Calculated properties

## BEuLi2O4 (space group I-42m, No. 121)
the Hubbard-I limit (on PBEsol, with multiplets scaled to measurement) results
charge-transfer energy from the filled bands to the 4f shell: 2.8 eV
valence of the lanthanide in the Hubbard-I limit: 3

## EuBi3O4Cl4 (space group Pmm2)
the Hubbard-I limit (on PBEsol, with multiplets scaled to measurement) results
charge-transfer energy from the filled bands to the 4f shell: 2.7 eV
valence of the lanthanide in the Hubbard-I limit: 3

## Bi2BrO4Yb (space group P4/mmm, No. 123)
the Hubbard-I limit (on PBEsol, with multiplets scaled to measurement) results
charge-transfer energy from the filled bands to the 4f shell: 3.6 eV
valence of the lanthanide in the Hubbard-I limit: 3

## AlEuLi2O4 (space group I-42m, No. 121)
the Hubbard-I limit (on PBEsol, with multiplets scaled to measurement) results
charge-transfer energy from the filled bands to the 4f shell: 3.1 eV
valence of the lanthanide in the Hubbard-I limit: 3

## EuMo2NaO8 (space group C2/m, No. 12)
the Hubbard-I limit (on PBEsol, with multiplets scaled to measurement) results
charge-transfer energy from the filled bands to the 4f shell: 3.5 eV
valence of the lanthanide in the Hubbard-I limit: 3

## Eu2CH2 (space group P-3m1)
the Hubbard-I limit (on PBEsol, with multiplets scaled to measurement) results
charge-transfer energy from the filled bands to the 4f shell: 1.2 eV
valence of the lanthanide in the Hubbard-I limit: 3

## Yb2Si2O7 (space group C2/m)
the Hubbard-I limit (on PBEsol, with multiplets scaled to measurement) results
charge-transfer energy from the filled bands to the 4f shell: 4.3 eV
valence of the lanthanide in the Hubbard-I limit: 3